TaTiSi2(010) (Pmc21, No. 26), 10.0 Å slab by DFT (PBEsol) => E_surf 2.75 J/m^2
TiNiS2(010) (Imm2, No. 44), 11.2 Å slab by DFT-LDA => electronic density of states near the Fermi level (within about 0.2 eV) 0.560 states/eV per atom
Bi4AsTe3SeBr (Cm) by PBE+D3(BJ) => formation energy referenced to the C2/m phases of Bi4AsTe4Br and Bi4AsSe4Br 5.605 meV per atom
ordered Zn0.5Hg0.5TiO2Cl2, nanosheet by DFT (PBE) (remark: doubtful) => valence band maximum below the vacuum level 7.52 eV
ordered Hf0.75Zr0.25O2 (Amm2, No. 38) by DFT (PBEsol) => a-axis length 3.561 angstrom, cell length b 7.120 angstrom, unit cell dimension c 10.28 angstrom
thortveitite-type In2Ge2O7(110) (C2/m, No. 12), 10.6 Å slab by HSE06@PBE => valence band maximum below the vacuum level 8.81 eV
layered hexagonal AlN(0001), 10.4 Å slab by DFT (PBE) => avg. NN distance rNN 1.915 angstrom, separation of the film's two opposite outermost atomic planes 8.472 angstrom, smallest interatomic separation 1.914 angstrom
Li2MgSnGe2 (R3m, No. 160) by DFT (PBE) => electronic density of states near the Fermi level (within about 0.2 eV) 0.162 states/eV per atom
3C-SiC (F-43m) by DFT-LDA => V/N 10.2 A^3/atom [experiment: volume = 10.35 Å³/atom (diffraction)]
ordered Cs0.5Rb0.5PbCl1.5I0.5Br (Pmm2, No. 25) by DFT (PBEsol) => average nearest-neighbor distance around Rb (CN = 10) 3.985 angstrom
TiNbW2Al12 (Fmmm, No. 69), gallium on the aluminum site (next to 8 Al, 1 Nb, 1 Ti and 2 W), sublattice concentration 1/24 by DFT (PBE) (remark: doubtful: it includes the strain energy of another functional's geometry) => ΔE_sub 0.26 eV
Ag (Fm-3m, No. 225) by PET-MAD-S 1.6 (machine-learned potential) => V/N 17.5 A^3/atom [experiment: volume = 17.05 Å³/atom (293 K, diffraction)]
HfNb2VC4(11-20) (R3m, No. 160), 4.7 Å slab by DFT (PBEsol) => WF 4.05 eV
fluorite-type CoSi2(111), 9.2 Å slab by MACE-MPA-0 (machine-learned potential) => E_surf 1.50 J/m^2
ordered AgCoAl0.5Ga0.5O3 (Pmm2, No. 25) by CHGNet 0.3.0 (machine-learned potential) (remark: not the ground state; doubtful: it relaxed to a cell whose proportions differ from the given one's by over 8%) => Debye temperature from elastic constants 221.2 K
K2LiP (Cmcm, No. 63) by DFT-LDA => V/N 26.2 A^3/atom
CoAsS (P213, No. 198) by DFT (PBEsol) => V/N 13.9 A^3/atom [experiment: CoAsS (Pca21): volume = 14.49 Å³/atom (diffraction)]
Zr3Si3N8 (R3, No. 146), germanium on the silicon site, sublattice concentration 1/6 by DFT-LDA => calculated width of the largest electronic gap close to EF 1.797 eV, calculated occupied-unoccupied gap 1.797 eV
ZnSnO2 (Cm, No. 8) by DFT (PBEsol) => enthalpy of formation -1.36 eV per atom
MgSiAs2(010) (Pna21, No. 33), 4.2 Å slab by HSE06@PBE => valence band maximum below the vacuum level 5.97 eV
ordered Ge0.5Si0.5O2(001) (P21/c, No. 14), 7.1 Å slab by HSE06@PBE => valence band maximum below the vacuum level 8.54 eV
TiAs (P63/mmc, No. 194), germanium on the arsenic site (site 1 of 2), sublattice concentration 1/16 by DFT (PBE) => electronic density of states near the Fermi level (within about 0.4 eV) 0.550 states/eV per atom
Al6P4SbAs (Cm, No. 8) by DFT (PBEsol) => average nearest-neighbor distance around As (CN = 4) 2.465 angstrom, average nearest-neighbor distance around Sb (CN = 4) 2.610 angstrom
MgZnTe2 (P3m1), (11-20) surface, 6.6 Å film by HSE06@PBE => calculated energy gap 2.98 eV
GaAlO3 (R3c, No. 161) by HSE06@PBE => calculated energy gap 5.31 eV [experiment: GaAlO3 (alloy, R-3c): band gap = 6.45 eV (film, XPS energy-loss onset)]
C15 HfZn2, zirconium on the hafnium site, sublattice concentration 1/8 by DFT-LDA (remark: doubtful) => electronic density of states near the Fermi level (within about 0.4 eV) 0.915 states/eV per atom
LiAg2Cd(110) (Fm-3m, No. 225), 7.0 Å slab by DFT (PBE) (remark: doubtful) => electronic density of states near the Fermi level (within about 0.2 eV) 0.385 states/eV per atom
Al4Zr2C5 (R-3m), neutral Al-on-Zr antisite, 44-atom cell, from the pure elements by r2SCAN meta-GGA => formation energy E_f 3.68 eV
NaTaO3 (R3c), (11-20) surface, 5.5 Å film by PBE0@PBE => calculated energy gap 6.36 eV [experiment: bulk NaTaO3 (perovskite): band gap = 4.0 eV (approximate value)]
ordered ScIn0.5Al0.5O3 (R3, No. 146), neutral vacant aluminum site, calculated in a cell of 40 atoms by DFT (PBEsol) => total magnetization of the cell 3 μB, maximum spin magnetic moment on a single atom 0.320 μB
ordered Mg0.2Cd0.4Zn0.4Te (Imm2, No. 44) by DFT (PBEsol) => a-axis length 4.447 angstrom, cell length b 4.453 angstrom, unit cell dimension c 31.76 angstrom
ilmenite-type NiTiO3(0001), 18.4 Å slab by DFT (PBE) => avg. NN distance rNN 1.900 angstrom, separation of the film's two opposite outermost atomic planes 16.27 angstrom, smallest interatomic separation 1.795 angstrom